{"compound": "LiSb3O4Cl2", "space_group": "Amm2", "method": "DFT-r2SCAN", "hole mass (harmonic mean over directions) [m_e]": 0.900, "shear modulus (Hill average) [GPa]": 26.97, "Young's modulus (Hill average) [GPa]": 69.93, "Poisson's ratio (Hill average)": 0.296, "longitudinal speed of sound in a polycrystal [km/s]": 4.277}
{"compound": "BaAuGe3", "space_group": "I4mm", "method": "SOGGA11", "volume [Å³ per atom]": 23.1}
{"compound": "Y2Cu2In", "space_group": "P4/mbm", "system": "+2.4% uniaxial deformation along [110]", "method": "optB88-vdW", "density of states within about 0.2 eV of the Fermi level [states/eV per atom]": 0.786}
{"compound": "triclinic cupric tungstate", "system": "1.5 GPa", "method": "DFT-r2SCAN", "lattice constant a [Å]": 4.652, "lattice constant b [Å]": 4.887, "lattice constant c [Å]": 5.831, "density [g/cm³]": 7.866, "mean distance to the nearest neighbour [Å]": 1.853, "shortest distance from O to its first shell of neighbours [Å]": 1.787, "experiment": "CuWO4 (P-1) at ambient pressure: density = 7.5 g/cm³ (298 K); CuWO4 (triclinic cuproscheelite, P-1): a = 4.709, b = 5.845, c = 4.884 Å (powder x-ray diffraction, on the paper's own axes)"}
{"compound": "Ni6InGaN", "space_group": "P42/mmc", "method": "DFT-r2SCAN", "volume [Å³ per atom]": 11.3}
{"compound": "Pd2Cu2Sn", "space_group": "C2/m", "method": "DFT-r2SCAN", "formation energy [eV per atom]": -0.24}
{"compound": "bismuth vanadium tetraoxide", "space_group": "Cmcm", "method": "DFT-r2SCAN", "hole mass (harmonic mean over directions) [m_e]": 1.752, "median energy of the optical transitions [eV]": 6.306}
{"compound": "HfRh4In2Si", "space_group": "P4/mmm", "method": "MACE-MPA-0 (machine-learned potential)", "elastic constant C44 [GPa]": 51.37, "Poisson's ratio (Hill average)": 0.368, "longitudinal speed of sound in a polycrystal [km/s]": 4.649, "transverse speed of sound in a polycrystal [km/s]": 2.123, "elastic Debye temperature [K]": 283.1}